Calculated properties

monoclinic Ge5C7 (Cm) by GFN1-xTB (tight binding) -> V/N 11.5 Å3/atom
hexagonal Pd4InBi (P-6m2), P = 8 GPa by WC -> DOS within ~0.2 eV of EF 0.475 states/eV per atom
L12 Ni3Fe (Pm-3m) by DFT (PBE) -> E_f -0.10 eV atom⁻¹
tetragonal NiCu2 (I4/mmm) by DFT (PBE) -> avg. Fermi velocity vF 4.616 10⁵ m/s
cubic Co3TlN (Pm-3m), nonmagnetic calculation by DFT (PBE) -> V/N 11.5 Å3/atom
hexagonal HfCo6Ge4Si2 (P-6m2), under biaxial strain of +2% in the (11-20) plane, other dimensions fixed by DFT (PBEsol) -> DOS within ~0.4 eV of EF 0.730 states/eV per atom, E(ε) − E(0) 15.12 meV per atom, mean in-plane stress σ∥ (positive = tensile) 9.428 GPa
monoclinic Li4MgGeO4 (C2/m) by DFT (PBEsol) -> Mg-site bond length averaged over the 2 nearest neighbours 1.991 angstrom
orthorhombic vanadium disilicide (Cmcm) by DFT (PBE) -> V/N 13.2 Å3/atom [measured: VSi2 (P6422): volume 12.82 Å³/atom (diffraction)]
MnFePtNi5 (Amm2) by MACE-MPA-0 (machine-learned potential) -> V/N 12.0 Å3/atom
hexagonal CuIO3 (P6_3) by MACE-MPA-0 (machine-learned potential) (remark: doubtful: it relaxed to a cell whose proportions differ from the given one's by over 8%) -> E_f -0.51 eV atom⁻¹
cubic Mg2CdPb (F-43m) by revPBE -> DOS within ~0.2 eV of EF 0.408 states/eV per atom
platinum(IV) sulfide, 2D form by HSE06@PBE -> theoretical lowest direct band-gap energy E_dir 2.812 eV